DFT-r2SCAN run on InBiO2 (P63/mmc) finished: lowest zone-center optical phonon frequency (negative if imaginary) = 35.70 1/cm
B1WC run on hexagonal YInO3 (#194), cell parameters taken from LaInO3 finished: computed E_g^dir = 3.326 eV
rev-vdW-DF2 run on tetragonal CeSnO4 (#123), (001) plane strained biaxially by -3% finished: average volume per atom = 12.2 Å3/atom
r2SCAN-L run on In2Al3N4Sb (Cm) (remark: doubtful: it includes the strain energy of another functional's geometry) finished: formation enthalpy = -0.56 eV/atom
optPBE-vdW run on cubic ScIrNiIn (#216) finished: electronic DOS in a window of about ±0.2 eV centered on the Fermi energy = 0.623 states/eV per atom, mean Fermi velocity ⟨v_F⟩ = 4.582 10⁵ m/s
DFT-HSE06 run on Sr3Ca3GeO8 (C2/m), +1.5% biaxial strain in the (001) plane finished: computed energy band gap = 3.51 eV
WC run on SrCd3C4N8 (R-3m) (remark: doubtful) finished: directional harmonic mean hole mass ⟨1/m_h*⟩⁻¹ = 0.803 m0
HSE12s run on Cu2SnTe3 (Imm2) finished: average volume per atom = 29.2 Å3/atom
DFT-PBEsol run on Na3Bi2SbTe6 (C2/m) (remark: doubtful: it relaxed to a cell whose proportions differ from the given one's by over 8%) finished: polycrystalline longitudinal sound velocity = 2.967 km/s, polycrystalline shear wave velocity = 1.685 km/s, Θ_D (elastic) = 176.3 K
PET-OMAD-S (machine-learned potential) run on tetragonal LaScPt2Zn (#119), (001) plane strained biaxially by -1.5% finished: average volume per atom = 20.1 Å3/atom
DFT-r2SCAN run on CsPbBiBr6 (P312) finished: formation enthalpy = -1.32 eV/atom
PET-MAD-S 1.6 (machine-learned potential) run on Mg3Au4Zn (P4/mmm) finished: lowest zone-center optical phonon frequency (negative if imaginary) = 41.52 1/cm
DFT-r2SCAN run on orthorhombic PbO2 (#58), 4.5 GPa finished: lowest zone-center optical phonon frequency (negative if imaginary) = 81.96 1/cm
SevenNet-0 (machine-learned potential) run on monoclinic CaAs2 (#12) finished: lowest zone-center optical phonon frequency (negative if imaginary) = 36.33 1/cm
MACE-MPA-0 (machine-learned potential) run on AgGaSeTe (Cc), at 6 GPa (remark: doubtful: this method may have relaxed the cell to another structure than the given one) finished: average volume per atom = 24.9 Å3/atom
DFT-r2SCAN run on La2AlGa (Amm2), on the lattice of La2AlSi finished: lowest zone-center optical phonon frequency (negative if imaginary) = 72.68 1/cm
HSEsol run on hexagonal HfZr2MoN4 (#187) finished: average volume per atom = 11.0 Å3/atom
DFT-HSE06 run on tetragonal LuPtGe3 (#107) (remark: doubtful: it includes the strain energy of another functional's geometry) finished: formation enthalpy = -0.53 eV/atom
DFT-r2SCAN run on VRu2Zn (P4/mmm), -1% uniaxial strain along [110] finished: average volume per atom = 13.3 Å3/atom
DFT-PBEsol run on hexagonal K2NaBi (#194), biaxially strained by -3% in the (0001) plane, cell otherwise fixed finished: lowest zone-center optical phonon frequency (negative if imaginary) = 32.87 1/cm
DFT (LDA) run on tetragonal CaS2 (#140) finished: average volume per atom = 19.5 Å3/atom
HISS run on chalcopyrite AgInTe2, 1 GPa finished: computed energy band gap = 1.44 eV; vs observed: AgInTe2 (I-42d) at ambient pressure: band gap 1.03 eV
M06-2X run on trigonal BGaAlP3 (#156) finished: computed energy band gap = 3.88 eV
PBEsol on HSE06 bands + SOC run on tetragonal CsLiCdS2 (#119) finished: one-third of the trace of the electron mobility tensor at room temperature = 91.07 cm² V⁻¹ s⁻¹, μ_e in the basal plane at room temperature = 97.48 cm² V⁻¹ s⁻¹, 300 K electron mobility along the crystallographic c-axis = 78.24 cm² V⁻¹ s⁻¹
DFT-PBEsol run on rhombohedral InAl3AsSb3 (#160) finished: conduction-band effective mass = 0.14 m0
DFT-HSE06 run on monoclinic CdSn2I6 (#12), [100] axis strained uniaxially by -1% finished: computed energy band gap = 2.19 eV
v2-sregTM run on TiAl3-type TaPd3, [100] axis strained uniaxially by +2.4% finished: electronic DOS in a window of about ±0.2 eV centered on the Fermi energy = 0.369 states/eV per atom, mean Fermi velocity ⟨v_F⟩ = 5.215 10⁵ m/s
DFT-PBEsol run on monoclinic Ti2Mo2C3 (#12) finished: electronic DOS in a window of about ±0.2 eV centered on the Fermi energy = 0.367 states/eV per atom
r2SCANh run on trigonal InGaPAs (#156), (10-10) plane strained biaxially by -1.6% finished: computed E_g^dir = 0.943 eV
optB88-vdW run on orthorhombic In2Ga3BP6 (#25) finished: directional harmonic mean hole mass ⟨1/m_h*⟩⁻¹ = 0.185 m0
TM run on cubic MgTi3C (#221) finished: computed energy band gap = 0.00 eV
LAK run on tetragonal SrPbMo2O8 (#82) finished: computed energy band gap = 3.49 eV